DFT results

When half-Heusler MgAgSb is calculated with r2SCAN meta-GGA, the average volume per atom is 23.0 Å^3/atom. Experimentally, MgAgSb (I-4c2) has a volume of 22.27 Å³/atom (diffraction).
We ran r2SCAN meta-GGA on β-PrIr2Si2 and found that its average volume per atom is 17.3 Å^3/atom.
We ran r²SCAN+U on Co2 O8 Pt3 (C2/m) and found that its average volume per atom is 11.5 Å^3/atom.
When Au1 B2 Be4 Cu9 S20 Si4 (I-4) (temperature: 300) is calculated with Boltzmann equation in r²SCAN, the average frequency-normalised phonon broadening at room temperature at the r2SCAN level is 3.1 % and the off-diagonal share of the lattice thermal conductivity at room temperature from r2SCAN Boltzmann transport is 33.10 %.
When In1 S2 Sn1 (P4/mmm) is calculated with r²SCAN+rVV10, the average volume per atom is 23.2 Å^3/atom.
When C3 Mo2 U2 (C2/m) is calculated with DFT (PBEsol), the average volume per atom is 13.2 Å^3/atom.
We ran r²SCAN+U on AgPb2Mg2V3O12 (I41/acd) and found that its E_f is -2.24 eV atom⁻¹.
When ordered LuI0.5Br2.5 (Fdd2) (temperature: 300) is calculated with Boltzmann equation in PET-MAD, on a structure that the potential relaxed and DFT didn't, the coherence fraction κC/κL at room temperature (MLIP, BTE) is 18.40 %, the fraction of the scattering of heat-carrying phonons arising from four-phonon (4ph) processes at room temperature in a Boltzmann transport calculation with a machine learning interatomic potential (MLIP) is 18.5 %, the phonon mean free path at 50% cumulative lattice thermal conductivity at room temperature (BTE, machine-learning potential) is 15.2 nm, the a-axis lattice thermal conductivity at room temperature (BTE, machine-learned potential) is 0.71 W/m·K, the κL along b at room temperature (BTE, MLIP) is 0.95 W/m·K and the c-axis κ_lat at room temperature from Boltzmann transport with a machine-learned force field is 0.41 W/m·K.
When BaB4O7 (R32) is calculated with r2SCAN meta-GGA, the theoretical band gap is 5.02 eV.
When the (110) surface of ordered RaZr0.5Ti0.5O3 (Fm-3m) is calculated with r2SCAN meta-GGA, the surface energy per unit area is 1.17 J m-2.
When Cr2 O5 Si1 (P-1) (temperature: 600, mass of: Cr, mass: 27.0) is calculated with Boltzmann equation in the hybrid HSE06, with Cr's mass set to 27, the average fractional linewidth Γ/ω at T = 600 K from the HSE06 phonon BTE with a fictitious mass for one atomic species is 1.19 %, the relative coherence contribution to the lattice thermal conductivity at 600 K (BTE, HSE06, mass of one element modified) is 6.71 %, the four-phonon scattering fraction for heat-carrying phonons at 600 K (BTE, HSE06, one element's mass changed) is 4.0 % and the MFP above which phonons carry half of the heat at 600 K (HSE06 Boltzmann transport, mass of one element altered) is 49.5 nm.
When Sr2PtP2 (Immm) is calculated with r²SCAN+rVV10, the total magnetic moment per atom is 0.00 μ_B/atom.
When Ag2 Mg1 Si1 Te4 (I-42m) (temperature: 600, bands: hse06, carriers: electrons, doping: 19) is calculated with strained cells' stresses (r²SCAN+rVV10), the longitudinal elastic constant supplied to AMSET is 64 GPa.
We ran r²SCAN+rVV10 on Ca2 Mg1 Te3 (P-3m1) and found that its average volume per atom is 29.9 Å^3/atom.
When Lu1 N1 Pt1 (F-43m) is calculated with r²SCAN+rVV10, the E_f is -0.55 eV atom⁻¹.
When Y6ZrN7 (R-3) is calculated with r2SCAN meta-GGA, the phonon-limited resistivity at room temperature along the most conductive direction (r2SCAN) is 20.64 uOhm cm, the r2SCAN electrical resistivity anisotropy ratio (max/min) is 1.29, the ρph(77 K) from Ziman's formula with r2SCAN is 1.10 uOhm cm, the phonon-limited temperature coefficient of resistivity α (r2SCAN, 300 K) is 0.482 % per K, the electron transport lifetime τtr at room temperature (Drude model, r2SCAN) is 18.4 fs and the Drude plasma frequency calculated with r2SCAN is 3.45 eV.
When Rh3Sn2Sb (P-62m) is calculated with r2SCAN meta-GGA, the E_f is -0.44 eV atom⁻¹.
We ran r²SCANh on Lu2 O12 W3 (Pba2) and found that its average volume per atom is 16.1 Å^3/atom.
When AgZn3 (R-3m) is calculated with r2SCAN meta-GGA, the mass density is 8.39 g/cm³, the decomposition energy ΔEd (compound minus competing phases) is 54 meV/atom, the cohesive energy Ec is 1.81 eV atom⁻¹ and the D(EF) is 0.26 per eV per atom.
We ran G0W0 from r²SCAN on Cu3 Sn1 (I4/mmm) and found that its excited-electron lifetime at 2 eV from one-shot GW is 14.8 fs, its G0W0 electron inelastic mean free path at 2 eV is 19.4 nm, its G0W0 electron inelastic mean free path at 5 eV is 4.3 nm, its G0W0 hole lifetime at 2 eV is 22.6 fs and its G0W0 hole inelastic mean free path at 2 eV is 10.9 nm.
We ran r2SCAN meta-GGA on the (012) surface of Li1 Ni1 Si1 (Pnma) (spin polarisation off) and found that its surface energy per unit area is 1.12 J m-2.
We ran r2SCAN meta-GGA on Hf1 N4 Ta3 (P-6m2) and found that its mass density is 14.63 g/cm³, its decomposition energy ΔEd (compound minus competing phases) is 150 meV/atom, its cohesive energy Ec is 7.52 eV atom⁻¹ and its D(EF) is 0.42 per eV per atom.
We ran r²SCAN+rVV10 on the (103) surface of Mg1 Sb2 (Immm) and found that its WF is 4.10 eV.
When Nd14Cu2P6S7 (Pmmm) is calculated with r2SCAN meta-GGA, the E_f is -1.88 eV atom⁻¹.
We ran r2SCAN meta-GGA on As3 Ba1 Bi1 Mg4 Sr1 (C2/m) and found that its E_f is -1.03 eV atom⁻¹.
We ran r²SCAN+rVV10 on Te3 Ti1 (P2_1/m) and found that its average volume per atom is 27.2 Å^3/atom.
When RhVO4 (Imma) is calculated with r²SCAN+U, the mass density is 5.81 g/cm³, the decomposition energy ΔEd (compound minus competing phases) is 30 meV/atom and the D(EF) is 0.13 per eV per atom.
When Al3 N7 Ti4 (P3m1) is calculated with r2SCAN meta-GGA, the K0 is 242 GPa.
We ran r2SCAN meta-GGA on the (113) surface of B2 Ta5 W4 (P4/mbm) and found that its surface energy per unit area is 3.29 J m-2.
When MgZnO2 (P3m1) is calculated with r2SCAN meta-GGA, the K0 is 137 GPa.
When LiAgCo2O4 (P63/mmc) (temperature: 300) is calculated with r²SCAN+U, the c-axis lattice thermal conductivity at room temperature from the Boltzmann transport equation with r2SCAN+U is 8.95 W/m·K.
When the (01-12) surface of Sn2Sb (P-3m1) is calculated with r²SCAN+rVV10, the surface energy per unit area is 0.60 J m-2.